BiSSbTe2 (C2/m, no. 12) was studied in DFT-LDA, where its volume equals 30 A^3/atom.
As measured, GaTe (C2/m) has a volume of 29.94 Å³/atom (diffraction). epsilon-GaTe was studied in DFT-LDA, where its volume equals 29 A^3/atom.
La2Pt3AuSn2Si2 (C2) was studied in PET-OMat-S (machine-learned potential), where its volume equals 22 A^3/atom.
Within PET-OMAD-S (machine-learned potential), GaIn2P3 (P3m1, no. 156) is found to have a volume of 24 A^3/atom.
AlB2MnV (C2/m, no. 12) was studied in GGA-PBEsol, where its volume equals 9 A^3/atom.
S3SeZn4 (Amm2, no. 38) was studied in GGA-PBE, where its volume equals 21 A^3/atom.
Within PET-OMat-S (machine-learned potential), Ge3Ir4Ni3PdSi5 (Pm, no. 6) is found to have a volume of 14 A^3/atom.
Within GGA-PBEsol, zinc-blende AlP (F-43m) is found to have a volume of 20 A^3/atom.